First-principles data

PET-OMat-S+D3(BJ) (machine-learned potential) gives ordered GaP0.375As0.5Sb0.125 in Pm, No. 6 a θ_D from elastic constants of 334.1 K.
DFT (PBEsol) gives AlYB in Cmcm, No. 63 a D(E) averaged from about 0.2 eV below to about 0.2 eV above E_F of 0.511 states/eV per atom, a G_H of 57.75 GPa, an aggregate Young's modulus Y (VRH) of 142.1 GPa, a Drude ħω_p (rms average over x, y and z) of 4.556 eV, a ρ_0λ averaged over transport directions of 12.78 10⁻¹⁶ Ω m² and a Voigt-Reuss-Hill Poisson ratio ν_VRH of 0.231.
SCAN gives B3 beryllium telluride a computed VBM–CBM gap of 2.25 eV. In the lab, it shows a band gap of 2.8 eV (indirect).
HSE06 hybrid DFT predicts that AgInTe2 (silver indium telluride) in R3m, No. 160 (remark: doubtful: it includes the strain energy of another functional's geometry) has a heat of formation of -0.35 eV/atom. When AgInTe2 (I-42d) is measured, the formation enthalpy is -123 kJ/mol, or -0.3187 eV/atom.
LDA (VWN) gives PdMoZr2 in P4/mmm, No. 123 (in the Ta2MoPd lattice) a D(E) averaged from about 0.2 eV below to about 0.2 eV above E_F of 0.590 states/eV per atom and an avg. Fermi velocity v_F of 3.553 10⁵ m/s.
r2SCAN meta-GGA predicts that hcp Zn in P63/mmc (started as Cmcm) has a volume per atom of 14.4 Å3/atom. In experiments on Zn (P63/mmc), the volume is 15.21 Å³/atom (diffraction).
DFT-LDA predicts that ReTaS3Se in P3m1, No. 156 has a heat of formation of -0.74 eV/atom.
DFT-LDA predicts that SiAsS in P-1, No. 2 (remark: doubtful: it relaxed to a cell whose proportions differ from the given one's by over 8%) has a conduction-band effective mass of 0.40 mₑ.
DFT (PBEsol) gives NbLa2KO6 in C2/m, No. 12 ((010) plane strained biaxially by -1.5%) a volume per atom of 15.1 Å3/atom.
SCAN predicts that PbAg2S2Te in Imm2, No. 44 has a computed VBM–CBM gap of 0.00 eV.
SOGGA gives ordered NiGa0.5Al0.5 in Fm-3m, No. 225 a lowest Γ-point phonon frequency excluding acoustic modes (imaginary reported as negative) of 168.7 1/cm.
r2SCAN meta-GGA predicts that Al2Pt5Y in I4/mmm, No. 139 has a heat of formation of -1.15 eV/atom.
r2SCAN meta-GGA gives TaIr in P4/mmm a D(E) averaged from about 0.2 eV below to about 0.2 eV above E_F of 0.705 states/eV per atom, an avg. Fermi velocity v_F of 6.581 10⁵ m/s, a Drude ħω_p (rms average over x, y and z) of 7.607 eV, a basal-plane Drude plasma energy ħω_p of 7.627 eV, a c-axis Drude plasma frequency of 7.567 eV and a ρ_0λ averaged over transport directions of 6.481 10⁻¹⁶ Ω m².
HSE06 hybrid DFT predicts that ordered Mo0.5W0.5O3 in P4/n, No. 85 has a computed VBM–CBM gap of 1.67 eV.
r2SCANh gives LaAuO2 in P63/mmc, No. 194 a computed smallest direct gap of 1.638 eV.
SevenNet-0 (machine-learned potential) gives Mg2GeO4 (magnesium orthogermanate) in I-42d, No. 122 a heat of formation of -2.33 eV/atom.
r2SCAN meta-GGA predicts that RbB3S5 in P1, No. 1 has a computed smallest direct gap of 2.907 eV.
PET-OMAD-S+D3(BJ) (machine-learned potential) gives MgBaAsF in P4/nmm, No. 129 a volume per atom of 21.7 Å3/atom.
HSE06 hybrid DFT gives ZnYCdCa in P4mm, No. 99 a computed VBM–CBM gap of 0.00 eV.
LMBJ predicts that CdGeN2 in I-42d (+0.8% biaxial strain in the (001) plane) has a computed VBM–CBM gap of 1.97 eV.
r2SCAN+SOC gives GaHf2C in R-3m, No. 166 (-0.75% axial strain in the [11-20] direction) a D(E) averaged from about 0.2 eV below to about 0.2 eV above E_F of 0.261 states/eV per atom and an avg. Fermi velocity v_F of 6.676 10⁵ m/s.
DFT-LDA gives SnCsTeS2 in P1, No. 1 a computed smallest direct gap of 1.158 eV.
M11 predicts that NbFeSb in F-43m (-1% biaxial strain in the (001) plane) has a computed VBM–CBM gap of 5.85 eV. Experimentally, unstrained NbFeSb (F-43m) has a band gap of 0.51 eV (at an unstated temperature, from high-temperature transport measurements).
r2SCAN meta-GGA predicts that hexagonal BaBr2 in P-62m (+3% uniaxial strain along [1-100], other dimensions held) has an avg. NN distance r_NN of 3.340 Å, a distance from bromine to the closest atom in its first coordination shell of 3.253 Å and a first-shell Br bond distance (max.) of 3.960 Å.